| compound | symmetry | system | functional | remark | result | experiment |
|---|---|---|---|---|---|---|
| silver orthoborate (Ag₃BO₃) | No. 155 | - | WC | - | volume 12.8 Å³/atom | volume = 13.59 Å³/atom (diffraction) |
| In₆Se | No. 166 | - | DFT (PBEsol) | - | volume 33.1 Å³/atom | - |
| HgZnSe2 | P3m1 | +1.6% biaxial strain in the (10-10) plane | hybrid DFT (HSE06) | - | calculated smallest direct gap 0.621 eV | - |
| Al₅GaP₃As₃ | No. 156 | -1% biaxial strain in the (0001) plane | r2SCAN+rVV10 | - | mean electron effective mass 0.33 m_e | - |
| Hf₂S₂SeTe | - | nanosheet | hybrid DFT (HSE06) | doubtful: the step to a band edge, which was taken from another method's bands, may not hold here | ionization energy 5.32 eV | - |
| CoFe₃B₄ | No. 6 | - | DFT (PBEsol) | - | net magnetic moment 0.41 μB/atom | - |
| BiRbO₂ | No. 166 | - | DFT (PBEsol) | - | calculated smallest direct gap 1.573 eV | - |
| titanium(II) sulfide (TiS) | No. 187 | +2% uniaxial strain along [0001], other dimensions held | DFT (PBE) | doubtful | density of states within about 0.2 eV of the Fermi level 0.197 states/eV per atom | - |
| Sc2Ge2Te5 | P-3m1 | -0.75% biaxial strain in the (0001) plane | rev-vdW-DF2 | - | lattice constant a 4.137 Å; lattice constant c 17.16 Å; density 5.701 g/cm³; mean distance to the nearest neighbour 2.908 Å; shortest distance from Sc to its first shell of neighbours 2.837 Å; longest distance from Sc to its first shell of neighbours 3.057 Å | - |
| 1T-palladium ditelluride | - | +2% biaxial strain in the (0001) plane, other dimensions held | DFT (LDA) | - | density of states within about 0.2 eV of the Fermi level 0.498 states/eV per atom | - |
| rhombohedral perovskite caesium germanium chloride | - | +1.5% uniaxial strain along [1-100] | DFT (PBE) | - | lowest optical phonon at the zone centre (negative if imaginary) 25.21 cm⁻¹ | - |
| HfTiO₄ | No. 65 | on the lattice of SnHfO4 | PBE0 | - | calculated band gap 4.11 eV | HfTiO4 (orthorhombic, Pbcn): optical gap = 3.42 eV (film, annealed, indirect allowed transition, XPS Hf:Ti 0.38:0.62, optical absorption) |